Compound	Space group	lab value	Functional	Remark	Result
tetragonal HfVZn2	No. 115	-	DFT-r2SCAN	-	largest atomic moment 1.51 μB; magnetisation 0.15 T; size of the spin polarisation at Fermi level 2 %
orthorhombic Cr3Ni3Pd	No. 63	-	DFT-r2SCAN	-	largest atomic moment 2.80 μB; lead of parallel spins over the best other order -409 meV per magnetic atom
tetragonal Ta2Cr3C2	No. 139	-	DFT-r2SCAN	-	largest atomic moment 2.52 μB; magnetisation 0.36 T; size of the spin polarisation at Fermi level 14 %
orthorhombic NaNi4O8	No. 63	-	DFT-r2SCAN	the magnetic order is undecided	largest atomic moment 0.82 μB; magnetisation 0.08 T; lead of parallel spins over the best other order 0.0 meV per magnetic atom
trigonal LiFeSe2	No. 156	-	r2SCANh	-	largest atomic moment 3.67 μB; magnetisation 0.00 T; lead of parallel spins over the best other order -180 meV per magnetic atom
tetragonal Ti5MoAl2	No. 139	-	DFT-r2SCAN	-	largest atomic moment 1.11 μB; magnetisation 0.27 T; size of the spin polarisation at Fermi level 23 %; lead of parallel spins over the best other order 49 meV per magnetic atom
tetragonal Mn2CrO6	No. 136	-	r2SCAN+U	-	largest atomic moment 2.56 μB; magnetisation 0.00 T; lead of parallel spins over the best other order -15.7 meV per magnetic atom
tetragonal LiMnO2	I41/amd	LiMnO2 (Pmmn): ordered moment = 3.69 μB (for Mn, at 11 K, by neutron diffraction, on a powder)	r2SCAN+U	-	largest atomic moment 3.30 μB; magnetisation 0.00 T; lead of parallel spins over the best other order -57.2 meV per magnetic atom
tetragonal CaY6Co7C7	No. 131	-	DFT-r2SCAN	-	largest atomic moment 1.51 μB; magnetisation 0.00 T; size of the spin polarisation at Fermi level 0.00 %; lead of parallel spins over the best other order -57 meV per magnetic atom
monoclinic Fe2W3O12	No. 7	-	r2SCAN+U	-	largest atomic moment 3.68 μB; magnetisation 0.00 T; lead of parallel spins over the best other order -173 meV per magnetic atom
FeScGaAlN4	Cm	-	DFT-r2SCAN	-	largest atomic moment 3.28 μB; magnetisation 0.00 T; size of the spin polarisation at Fermi level 0.00 %; lead of parallel spins over the best other order -591 meV per magnetic atom
hexagonal ScCoGa	No. 189	-	DFT-r2SCAN	-	largest atomic moment 1.47 μB; magnetisation 0.00 T; size of the spin polarisation at Fermi level 0.00 %; lead of parallel spins over the best other order -45 meV per magnetic atom
monoclinic CaTi5Ag	No. 11	-	DFT-r2SCAN	-	largest atomic moment 0.71 μB; magnetisation 0.01 T; size of the spin polarisation at Fermi level 9 %
cubic UCo	No. 227	-	DFT-r2SCAN	-	largest atomic moment 1.15 μB; magnetisation 0.39 T; size of the spin polarisation at Fermi level 95 %
C15 ScFe2	-	ScFe2 (P63/mmc): saturation moment per atom = 0.7733 μB (powder, 4 K, magnetometry)	DFT-r2SCAN	-	largest atomic moment 2.46 μB; magnetisation 0.89 T; size of the spin polarisation at Fermi level 30 %; lead of parallel spins over the best other order 151 meV per magnetic atom
L21 Co2FeAl	-	saturation magnetisation = 1.23 T (bulk); CoFe0.5Al0.5 (Pm-3m): ordered moment = 2.68 μB (film, 10 nm, for Fe, 300 K, XMCD sum rules)	DFT-PBEsol	-	largest atomic moment 2.70 μB; magnetisation 1.29 T; size of the spin polarisation at Fermi level 63 %; lead of parallel spins over the best other order 139 meV per magnetic atom
Zn2InMoO5	R3m	-	r2SCAN+U	the magnetic order is undecided	largest atomic moment 1.88 μB; magnetisation 0.31 T; lead of parallel spins over the best other order 0.0 meV per magnetic atom
monoclinic SrNdMnRuO6	No. 4	-	r2SCAN+U	4f moments left out	largest atomic moment 3.36 μB; magnetisation 0.19 T; size of the spin polarisation at Fermi level 100 %; lead of parallel spins over the best other order 5 meV per magnetic atom
trigonal Hf4VC3P2	No. 164	-	DFT-r2SCAN	-	largest atomic moment 1.20 μB; magnetisation 0.00 T; size of the spin polarisation at Fermi level 0.00 %; lead of parallel spins over the best other order -76 meV per magnetic atom
SrLa2CuO5	C2/m	-	DFT-r2SCAN	-	largest atomic moment 0.45 μB; magnetisation 0.00 T; lead of parallel spins over the best other order -69 meV per magnetic atom
tetragonal TiCr2In	No. 129	-	DFT-r2SCAN	-	largest atomic moment 3.10 μB
Mn2P	Fm-3m	Mn2P (hexagonal, P-62m): ordered moment = 1.68 μB (for Mn, 4.2 K, Mn II site)	DFT-r2SCAN	-	largest atomic moment 3.24 μB; magnetisation 0.00 T; size of the spin polarisation at Fermi level 0.00 %; lead of parallel spins over the best other order -109 meV per magnetic atom
FeIn2Al2O6N	P63mc	-	r2SCAN+U	-	largest atomic moment 3.65 μB; magnetisation 0.00 T; lead of parallel spins over the best other order -400 meV per magnetic atom
triclinic CuCoF3	No. 2	-	r2SCAN+U	the magnetic order is undecided	largest atomic moment 2.63 μB; magnetisation 0.01 T; size of the spin polarisation at Fermi level 8 %; lead of parallel spins over the best other order -15 meV per magnetic atom
tetragonal CuHgS4	No. 81	-	r2SCAN+rVV10	-	largest atomic moment 0.19 μB; magnetisation 0.00 T; lead of parallel spins over the best other order -7.6 meV per magnetic atom
3R-AgNiO2	No. 166	AgNiO2 (2H hexagonal, charge-ordered sqrt3 x sqrt3 cell, P6322): ordered moment = 1.522 μB (for Ni, 4 K, neutron powder diffraction)	DFT-r2SCAN	the magnetic order is undecided	largest atomic moment 0.98 μB; magnetisation 0.26 T; size of the spin polarisation at Fermi level 100 %; lead of parallel spins over the best other order 1 meV per magnetic atom
Fe14O21·3H2O	C2	-	r2SCAN+U+rVV10	-	largest atomic moment 3.94 μB; magnetisation 0.00 T; lead of parallel spins over the best other order -255.7 meV per magnetic atom
trigonal BaNiC	No. 164	-	DFT-r2SCAN	-	largest atomic moment 0.68 μB; magnetisation 0.00 T; size of the spin polarisation at Fermi level 0.00 %; lead of parallel spins over the best other order -5 meV per magnetic atom
monoclinic Cu2ZnMnIn2O6	No. 6	-	r2SCAN+U	-	largest atomic moment 4.08 μB; magnetisation 0.00 T; size of the spin polarisation at Fermi level 0.00 %; lead of parallel spins over the best other order -5 meV per magnetic atom
monoclinic Mg3Mn2N4	No. 12	-	DFT-HSE06	-	largest atomic moment 3.24 μB; magnetisation 0.00 T; lead of parallel spins over the best other order -193 meV per magnetic atom
trigonal AlMo2(BO3)3	No. 147	-	r2SCAN+U	-	largest atomic moment 1.87 μB; magnetisation 0.00 T; lead of parallel spins over the best other order -8 meV per magnetic atom
tetragonal Rh2VO6	No. 136	-	DFT-r2SCAN	-	largest atomic moment 0.23 μB; magnetisation 0.11 T; size of the spin polarisation at Fermi level 9 %